When Ca2Bi3 [Pnna] is calculated with r2SCAN+rVV10, the bismuth 6s occupation number per atom is 1.9, the centroid of the occupied Bi 6s PDOS (EF = 0) is -10.78 eV, the bismuth 6p occupation number per atom is 3.9 and the centroid of the occupied Bi 6p PDOS (EF = 0) is -2.35 eV.

We ran r2SCAN on Ca7Ni4Sn13 [P4/m] and found that its atomic volume is 24.0 Å^3/atom. Experiment gives it a volume of 24.01 Å³/atom (diffraction).

We ran r2SCAN+rVV10 on Cs2YbMgAs2 [P-4m2] and found that its average Bader volume per Cs atom is 39.4 Å³, its average Bader volume per Yb atom is 18.4 Å³, its average Bader volume per Mg atom is 8.2 Å³ and its average Bader volume per As atom is 45.5 Å³.

We ran r2SCAN on EuO(OH) [P21/m] and found that its closest O–H contact distance is 0.96 Å and its closest Eu–O contact distance is 2.32 Å.

When Na2CuNbS4 [P-42m] is calculated with r2SCAN+rVV10, the m*_DOS (electrons) is 1.9 m0, the conduction band effective density of states Nc at 300 K is 6.7e+19 per cm³, the spacing of the two lowest CBs is 0.39 eV, the effective mass of a hole (m*h) is 3.7 m0, the mh* (DOS) is 8.2 m0 and the effective density of states for holes at T = 300 K is 5.9e+20 per cm³.

When KRhNp2S4 [Cmcm] is calculated with r2SCAN, the magnetic moment is 0.00 μB/atom.

We ran r2SCAN on LaVAs3 [Pbcm] and found that its mean Bader effective charge QB of La is 1.58 e, its mean Bader effective charge QB of V is 1.09 e and its mean Bader effective charge QB of As is -0.89 e.

We ran r2SCAN on CoNi6Zn3 [P21/m] and found that its closest Co–Ni contact distance is 2.43 Å, its Ni–Ni nearest-neighbor distance is 2.45 Å and its closest Ni–Zn contact distance is 2.45 Å.

When ZnGa2Cl6 [C2/c] is calculated with r2SCAN+rVV10, the zinc 3d occupation number per atom is 10, the occupied Zn 3d band centre relative to the VBM is -5.27 eV, the gallium 4s occupation number per atom is 1.0, the occupied Ga 4s band centre relative to the VBM is -6.13 eV, the gallium 4p occupation number per atom is 1.6 and the chlorine 3p occupation number per atom is 5.4.

We ran r2SCAN on SrAu4In [F-43m] and found that its incompressibility is 90 GPa.

When MnPd3Au2 [Cmmm] is calculated with r2SCAN, the closest Mn–Pd contact distance is 2.70 Å and the closest Pd–Au contact distance is 2.73 Å.

We ran r2SCAN+U on K2FeP2O7 [P-42_1m] and found that its largest sphere-integrated spin magnetisation is 3.38 μ_B, its average spin splitting in the highest 1 eV of occupied states is 0.000 eV, its average spin splitting in the lowest 1 eV of unoccupied states is 0.00 eV and its min E(other magnetic orders) − min E(altermagnetic orders) is 0.0 meV per magnetic atom.

We ran r2SCAN on LaYIn [P63/mmc] and found that its intensity reflection coefficient at 450 nm is 49 %, its intensity reflection coefficient at 550 nm is 51 %, its intensity reflection coefficient at 633 nm is 53 % and its intensity reflection coefficient at 650 nm is 53 %.

When Sc2CI2 [P-3m1] is calculated with r2SCAN+rVV10 shifted to the HSE06 gap, the refractive index n (λ → ∞) is 2.90, the clamped-ion dielectric permittivity ε(∞) is 8.43, the real part of the complex refractive index at 589 nm is 3.77, the Δn(λ → ∞) is 0.299, the optical anisotropy Δn (589 nm) is 0.820 and the direct optical absorption onset E_onset at 1 μm⁻¹ is 1.97 eV.

We ran r2SCAN+U on CoAlIrO6 [P-31c] and found that its cobalt 3d occupation number per atom is 7.0, its centroid of the occupied Co 3d PDOS (EF = 0) is -3.22 eV, its aluminum 3p occupation number per atom is 0.6, its centroid of the occupied Al 3p PDOS (EF = 0) is -5.03 eV, its iridium 5d occupation number per atom is 6.0 and its centroid of the occupied Ir 5d PDOS (EF = 0) is -5.21 eV.

When Na4LaAc3Te8 [R-3m] is calculated with r2SCAN+rVV10, the energy above hull (E_hull) is 2 meV/atom, the cohesive energy per atom is 4.17 eV atom⁻¹, the crystal density is 5.61 g/cm3 and the ΔEf with SOC is -1.641 eV atom⁻¹.

We ran r2SCAN on ScHf2Rh5 [Pbam] and found that its ρ × λ (worst axis) is 29.5 ×10⁻¹⁶ Ω m².

We ran r2SCAN on Fr2GdF6 [P-62m] and found that its atomic volume is 19.6 Å^3/atom.

When D0c Pt3Al is calculated with r2SCAN, the optical absorption per unit volume of a small spherical particle in water between 400 and 700 nm is 10 μm²/μm³ and the optical absorption per unit volume of a small spherical particle in water between 700 and 1350 nm is 5.1 μm²/μm³.

When Th2Rh5Ge2 [P4/mmm] is calculated with r2SCAN, the density of states at the Fermi level is 0.32 per eV per atom.

When C8H6ClNO2 [P2_12_12_1] is calculated with r2SCAN+rVV10, the hole mass along the a-axis is 2.0 m0 and the b-axis hole mass mh,b is 32 m0.

When WMnPd6 [P4/mmm] is calculated with r2SCAN, the incompressibility is 194 GPa.

We ran r2SCAN+rVV10 on BaSrMgAsP [Cmc2_1] and found that its barium 5p occupation number per atom is 6.0, its occupied Ba 5p band centre relative to the VBM is -13.09 eV, its arsenic 4s occupation number per atom is 1.8, its occupied As 4s band centre relative to the VBM is -9.37 eV, its arsenic 4p occupation number per atom is 5.0 and its occupied As 4p band centre relative to the VBM is -1.24 eV.

When the 121Sb Mössbauer spectrum of Tb4Sb3 [I-43d] is calculated with r2SCAN+rVV10, the isomer shift at Sb nuclei (InSb standard) is 1.67 mm/s, the Sb quadrupole coupling constant is -3.60 mm/s, the principal component of the electric field gradient at the antimony site is 8.21 ×10²¹ V/m² and the asymmetry parameter η of the Sb EFG tensor is 0.00.

We ran r2SCAN+U on RaCrF4 [I4/mcm] and found that its effective mass of electrons is 0.64 m0.

We ran r2SCAN on Zr4PdN2 [Cmcm] and found that its lightness (L*) is 76, its color coordinate a* is 0.00, its CIE 1976 b* coordinate is 5 and its colour coordinate C* (CIELAB) is 5.

We ran r2SCAN+rVV10 on CuAu2GeTe4 [I-4] and found that its single-crystal elastic constant C16 is 0.0 GPa.

We ran r2SCAN on Si19Te8 [R3c] and found that its energy offset between the first and second valence bands is 0.00 eV.

We ran r2SCAN on Sc4PdCu2In [R-3m] and found that its size of the Cu NMR quadrupolar coupling CQ is 0.355 MHz, its highest pure quadrupole resonance frequency of copper is 0.177 MHz, its principal component of the electric field gradient at the indium site is -3.15 ×10²¹ V/m², its asymmetry parameter η of the In EFG tensor is 0.00, its size of the In NMR quadrupolar coupling CQ is 58.8 MHz and its highest pure quadrupole resonance frequency of indium is 9.79 MHz.

When Sr3Rh7B2 [R-3m] is calculated with r2SCAN, the intensity reflection coefficient at 450 nm is 45 %, the intensity reflection coefficient at 550 nm is 58 %, the intensity reflection coefficient at 633 nm is 64 % and the intensity reflection coefficient at 650 nm is 65 %.

When Sc5Pd4Ag [P4/mmm] is calculated with r2SCAN, the density of states at the Fermi level is 0.67 per eV per atom.

We ran r2SCAN on YbTl3 [Pm-3m] and found that its shear modulus μ is 15.9 GPa, its Young's modulus of elasticity is 42.1 GPa, its ν is 0.33, its crystal density is 12.1 g/cm3, its bulk modulus is 40.5 GPa and its universal anisotropy index (5G_V/GR + KV/KR − 6) is 0.55.